HfMoN2 (P-6m2, No. 187) was studied in r²SCAN+rVV10 (remark: doubtful: it includes the strain energy of another functional's geometry), where its E_f equals -1.17 eV atom⁻¹. Within DFT (PBEsol), ullmannite (NiSbS) is found to have an a-axis length of 5.858 Å, a mass density of 7.021 g/cm3, a nearest-neighbor distance averaged over all atoms of 2.399 Å, a minimum first-shell coordination distance d_min of S of 2.328 Å and a longest S–neighbour distance in the first coordination sphere of 2.556 Å. Experiment gives it a = 5.9 Å (pyrite-like) and a density of 6.65 g/cm³ (ullmannite, specific gravity of mineral). Within PBE+D3(BJ), In2O (Pn-3m) (at 2 GPa) is found to have a mean atomic volume of 21.0 Å3/atom. SnSSe (Cc) was studied in DFT (r2SCAN), where its mean atomic volume equals 30.7 Å3/atom. Within DFT (PBE), Ca5Mn2Sb6 (Pbam, No. 55) is found to have a largest atomic spin magnetic moment of 3.740 μ_B. Within DFT (PBEsol), Ce3ZrO8 (C2/m, No. 12) (remark: doubtful) is found to have a CBM effective mass of 7.22 m₀. Within DFT (PBEsol), Ag4S3 (R-3m) is found to have an E_f of 0.06 eV atom⁻¹. InAlSb2 (P3m1, No. 156) was studied in SCAN (remark: doubtful: it includes the strain energy of another functional's geometry), where its E_f equals -0.17 eV atom⁻¹. Within r²SCAN+rVV10, Ba2PbTiO6 (Fm-3m, No. 225) is found to have a lowest optical phonon frequency at Γ (imaginary shown as negative) of 74.44 cm⁻¹. SnSi3Ge4 (P-4m2) was studied in DFT (PBE), where its a-axis length equals 4.057 Å, its lattice constant c equals 11.54 Å, its mass density equals 4.315 g/cm3 and its nearest-neighbor distance averaged over all atoms equals 2.467 Å. Within hybrid DFT (HSE06), a 2D sheet of VOBr (biaxially strained in plane by -0.75%) (remark: doubtful: this k-mesh is coarse for a metal) is found to have a VBM depth below vacuum of 6.87 eV. Within DFT (PBEsol), MgZnGe2O6 (R3) is found to have a CBM effective mass of 0.26 m₀. Ca2SeSO2 (R3m) was studied in SevenNet-l3i5 (machine-learned potential) (remark: without LO-TO splitting), where its highest optical phonon frequency at Γ equals 592 cm⁻¹. lonsdaleite Ge (-2.4% (10-10) biaxial strain) was studied in optB86b-vdW, where its E(ε) − E(0) equals 12.73 meV/atom and its ⟨σ∥⟩ (tension positive) equals -3.565 GPa. TiCo6Ge6 (P6/mmm) was studied in DFT (PBEsol), where its density of states N(E) averaged over approximately EF ± 0.4 eV equals 0.794 states/eV per atom. A sheet of SnGeBi4Se8 (-1.2% biaxial strain in its plane) was studied in DFT (PBEsol) (remark: doubtful: the k-mesh, or the interpolation on it, may be too coarse), where its E_vac − EF equals 5.44 eV. Cs2CuBiF6 (Fm-3m, No. 225) was studied in DFT (PBEsol), where its lowest optical phonon frequency at Γ (imaginary shown as negative) equals 66.74 cm⁻¹. Within DFT (PBEsol), Na3AsS4 (P-43m, No. 215) is found to have a Hill-averaged shear modulus GH of 3.04 GPa, a Young's modulus (Voigt–Reuss–Hill average) of 8.18 GPa, an elastic constant C11 of 19.85 GPa, an elastic constant C12 of 3.16 GPa and an elastic constant C44 of 1.30 GPa. Ta4Nb3C7 (R-3m, No. 166) (ε_biax = +3% in the (0001) plane, all other strains zero) was studied in PET-MAD-S 1.6 (machine-learned potential), where its E(ε) − E(0) equals 32.01 meV/atom and its ⟨σ∥⟩ (tension positive) equals 15.19 GPa. TiPtS4 (P2/m, No. 10) was studied in rev-vdW-DF2, where its mean bond length between the Ti site and its 6 nearest neighbours equals 2.438 Å. Within PBEsol+D3, BiI3 (C2/m, No. 12) is found to have a computed lowest direct band-gap energy E_dir of 2.221 eV. As measured, BiI3 (R-3) has a smallest direct gap of 1.96 eV (single crystal, spectroscopic ellipsometry). LiAg2Cl6 (P321) was studied in DFT (PBE), where its density of states N(E) averaged over approximately EF ± 0.2 eV equals 0.560 states/eV per atom. WS3 (P-42_1m, No. 113) was studied in MACE-MPA-0+D3(BJ) (machine-learned potential), where its mean atomic volume equals 26.2 Å3/atom. Within DFT (PBE), chalcopyrite MgSnP2 is found to have a mass density of 3.333 g/cm3, a nearest-neighbor distance averaged over all atoms of 2.547 Å, an a-axis length of 5.935 Å, a lattice constant c of 11.60 Å and a mean bond length between the Sn site and its 4 nearest neighbours of 2.543 Å.